Calculations on ZrTi7Si8 in Pmmm with DFT-LDA (remark: doubtful: it includes the strain energy of another functional's geometry) yield a ΔEf of -0.62 eV atom⁻¹. With GFN1-xTB (tight binding), we obtain for InP ((001) in-plane biaxial strain of -1%) a volume of 26.5 Å3/atom. In the lab, unstrained InP (F-43m) shows a volume of 25.41 Å³/atom (diffraction). With DFT (PBE), we obtain for Ga2N4ScY in R-3m a reciprocal of the direction-averaged inverse hole effective mass of 0.483 mₑ. Calculations on pyrite-type PtSb2 in Pa-3 with rev-vdW-DF2 yield an electronic density of states near the Fermi level (within about 0.4 eV) of 0.206 states/eV per atom. Calculations on a sheet of Ga6Te3Se2S (+1.5% uniaxial strain along a shortest lattice vector) with DFT (PBE) yield a strain energy of 1.184 meV/atom and an in-plane uniaxial stress (+ tensile, − compressive) of 0.855 N/m. With r2SCAN meta-GGA, we obtain for Mo3VS8 in Pmm2 (remark: doubtful: it includes the strain energy of another functional's geometry) a ΔEf of -0.98 eV atom⁻¹. Calculations on O6P2Zn in Cc (uniaxial strain ε = +0.5% along [010]) with PET-OMat-S (machine-learned potential) yield a volume of 14.1 Å3/atom. As measured, unstrained O6P2Zn (Cc) has a volume of 13.17 Å³/atom (293 K, diffraction). Calculations on ordered Ga0.5Al0.5N in Cm (Cm atomic arrangement with 44% mixed pairs) with PBE+D3 (remark: doubtful: it includes the strain energy of another functional's geometry) yield an energy difference ΔE with respect to the Cm arrangement having 56% dissimilar-atom pairs of 2.045 meV/atom. Calculations on 24R-CSi ((0001) in-plane biaxial strain of -1.5%) with MACE-MPA-0 (machine-learned potential) yield a volume of 10.3 Å3/atom. In experiments on unstrained CSi (24-layer polytype, R3m), the volume is 10.37 Å³/atom (diffraction). With DFT (PBE), we obtain for As2Ga3InSb2 in Pm ((001) in-plane biaxial strain of -3%) a volume of 27.3 Å3/atom. With PET-OMat-S (machine-learned potential), we obtain for Al6N5P in Cm a GH of 90.07 GPa, a Hill-averaged Young's modulus of 226.6 GPa, a ν (Hill average) of 0.258, an empirically estimated Vickers hardness of 13.60 GPa, a polycrystalline longitudinal elastic wave velocity vl of 9.513 km/s and an aggregate shear-wave velocity VS of 5.433 km/s. With MACE-MPA-0+D3(BJ) (machine-learned potential), we obtain for S3Se3TiZr2 in P3m1 a GH of 23.13 GPa, a Hill-averaged Young's modulus of 58.50 GPa, a C11 of 130.2 GPa, a C12 of 27.69 GPa, a C13 of 12.42 GPa and a C33 of 50.29 GPa. Calculations on ordered Sn0.5Ge0.5O in P4/nmm ((001) in-plane biaxial strain of +4.5%) with rev-vdW-DF2 yield a computed minimum direct energy gap of 1.768 eV. With DFT (PBEsol), we obtain for Cu2NiSn in Pmmn a longest Ni–X distance (X = first-shell neighbor) of 2.808 Å. Calculations on Ge2HfO8Zr in I-4 with MACE-MPA-0 (machine-learned potential) yield a GH of 90.43 GPa, a Hill-averaged Young's modulus of 237.3 GPa, a C11 of 388.7 GPa, a C12 of 148.2 GPa, a C13 of 135.1 GPa and a C33 of 297.1 GPa. With DFT (PBE), we obtain for ordered PtS0.5Se1.5 in P21/m (remark: doubtful: it includes the strain energy of another functional's geometry) a ΔEf of -0.34 eV atom⁻¹.